DFT results

Calculations on Ta7Mo2Pb [P4/nmm, no. 129] with r²SCAN+rVV10 yield an E_form of 0.0 eV/atom.
Calculations on SrCuSF [P4/nmm, no. 129] with r2SCAN meta-GGA yield a computed energy band gap of 2.0 eV. In the lab, SrCuSF (P4/nmm) shows a band gap of 3.1 eV.
Calculations on Pt/Re/Rh(111), 200 °C with VASP (RPBE) yield an εd of -2.88 eV, a min. ΔEex with the 2nd layer of 0.36 eV, a ν_C–O (on-top CO) of 2068 cm-1 and a desorption temperature of 333 K.
With r2SCAN meta-GGA, we obtain for Ta3S2 [Aem2] a mass density of 11.00 g/cm3, an E_compound − E_competing phases of -46 meV per atom, a cohesive energy per atom of 6.84 eV/atom and a density of states at the Fermi level of 0.07 per eV per atom.
With an optimally tuned hybrid (PBE-based, with a spin-orbit correction), we obtain for KBaScGe2O7 [Cc, no. 9] a computed lowest direct band gap minus fundamental band gap from the optimally tuned hybrid of 0.00 eV.
Calculations on Cs6Gd4O9 [P-3m1] with r2SCAN meta-GGA yield a maximum local magnetic moment of 6.87 μ_B, a volume magnetization μ0M of 0.00 T and an energy change from FM to the most stable non-FM ordering of -4 meV per magnetic atom.
With r²SCAN+rVV10, we obtain for the LuTeI(001) surface [Pmmn, no. 59] a surface energy of 0.1 J m⁻².
With r2SCAN meta-GGA, we obtain for Zr2Ru3Sb2 [R3m, no. 160] an E_form of -0.7 eV/atom.
With the study of a defect (r²SCAN, against HSE06's band edges), we obtain for interstitial H (H_i) in LiBa2CaBiI4 [Cmc2_1, no. 36] an E_form (mid-gap Fermi level, growth conditions favoring the defect) of 1.34 eV.
With HSE06 hybrid DFT, we obtain for YScS3 [Pnma, no. 62] a computed smallest direct band-gap energy Eg,dir of 2.95 eV.
With HSE06 hybrid DFT, we obtain for strontium metavanadate [C2/m, no. 12] a computed energy band gap of 4.5 eV.
Calculations on tin sesquioxide [P4_2/m, no. 84] with r2SCAN meta-GGA yield an E_form of -1.6 eV/atom.